Computed values

- CsKMnH₆ (F-43m, #216): DFT (PBE) largest atomic spin magnetic moment 2.334 Bohr magnetons
- CrBr₂ (chromous bromide) (C2/m, #12): DFT (PBEsol) (remark: not the ground state) largest atomic spin magnetic moment 3.429 Bohr magnetons
- CdCrTe₂(010) slab (R3m, #160), 4.5 Å thick film: DFT (PBEsol) largest atomic spin magnetic moment 3.385 Bohr magnetons
- La₂TiBiO₆ (R3, #146): DFT (PBEsol) largest atomic spin magnetic moment 0.107 Bohr magnetons
- SbNi₂AlO₆ (R3, #146): RPBE largest atomic spin magnetic moment 1.528 Bohr magnetons
- Fe₂TeO₆ (iron(III) tellurate) (P4₂/mnm, #136), (001) slab, 13.4 Å thick film: DFT (PBE) (remark: not the ground state) largest atomic spin magnetic moment 3.426 Bohr magnetons
- 1T-chromium ditelluride (P-3m1, #164), ultrathin sheet, thickness 1 layer: hybrid DFT (HSE06) largest atomic spin magnetic moment 3.196 Bohr magnetons
- matlockite-type praseodymium oxide chloride(100) slab, 4.0 Å thick film: rSCAN largest atomic spin magnetic moment 1.861 Bohr magnetons
- MgMnTe₂ (P3m1, #156): DFT (PBEsol) largest atomic spin magnetic moment 4.316 Bohr magnetons
- K₅NaSb₂O₈ (P2, #3), point defect N(O) (site 2 of 4), 12.5% N-doped: DFT (PBEsol) (remark: doubtful) largest atomic spin magnetic moment 0.567 Bohr magnetons
- KCrS₂ (potassium chromium disulfide) (R-3m, #166), (11-20) slab, 7.2 Å thick film: PW91 largest atomic spin magnetic moment 2.840 Bohr magnetons
- ZnVF₅ (C2/c, #15): DFT (PBEsol) largest atomic spin magnetic moment 1.810 Bohr magnetons
- rhombohedral chromic chloride (R-3, #148), ultrathin sheet, thickness 1 layer: DFT (LDA) largest atomic spin magnetic moment 2.635 Bohr magnetons, directionally averaged hole effective mass (harmonic mean) 3.697 m₀
- CuCrS₂ (copper chromium disulfide) (R3m, #160): WC largest atomic spin magnetic moment 2.653 Bohr magnetons [observed: ordered moment = 2.37 μB (for Cr, by neutron diffraction)]
- TiOHCl (Pmm2, #25): hybrid DFT (HSE06) largest atomic spin magnetic moment 1.644 Bohr magnetons
- Nd₂CuO₄ (neodymium copper oxide) (I4/mmm, #139): HSEsol largest atomic spin magnetic moment 2.786 Bohr magnetons [observed: ordered moment = 1.3 μB (for Nd, 0.4 K, neutron diffraction)]